Computed values

formula, space group, case, functional, result, measured
K3Fe2O3(PO4), Cm, -, PBE, formation enthalpy -1.79 eV per atom, -
Ac3BiSe3, R3c, -, r2SCAN+rVV10, magnetic moment per atom 0.00 μB/atom, -
trigonal CsLaHf2S6, "P-31m, #162", -, r2SCAN, calculated bandgap 2.43 eV, -
orthorhombic ruthenia, "Pnma, #62", spin-paired calculation, r2SCAN, average volume per atom 11.5 Å3/atom, RuO2 (P42/mnm): volume 10.45 Å³/atom (diffraction)
monoclinic La2MgTcO6, "P21/c, #14", -, r2SCAN, formation enthalpy -3.06 eV per atom, -
orthorhombic aluminium orthoborate, "Pbca, #61", -, an optimally tuned hybrid (PBE-based), calculated band gap indirectness (E_dir − E_g) from the optimally tuned hybrid 0.00 eV; tuned short-range exact-exchange admixture 38.3 %; position variance ⟨r²⟩ − ⟨r⟩² of the tuning Wannier function 0.78 Å², -
Ba2TaCu3P4, P42/nnm, -, r2SCAN, bulk modulus B_0 71 GPa, -
CsRbAgBr3, Cmcm, -, HSEsol, calculated bandgap 3.89 eV, -
hexagonal BaFeSiH6, "P-6m2, #187", -, r2SCAN, formation enthalpy -0.07 eV per atom, -
tetragonal SrCaSi2P4, "I-4, #82", -, r2SCAN+rVV10, calculated bandgap 1.59 eV, -
rhombohedral LiMoN2, "R3m, #160", -, r2SCAN+rVV10, average volume per atom 9.5 Å3/atom, -
orthorhombic Mn11SiO24, "Cmmm, #65", -, r2SCAN+U, elastic shear modulus 127.7 GPa; modulus of elasticity in tension 328 GPa, -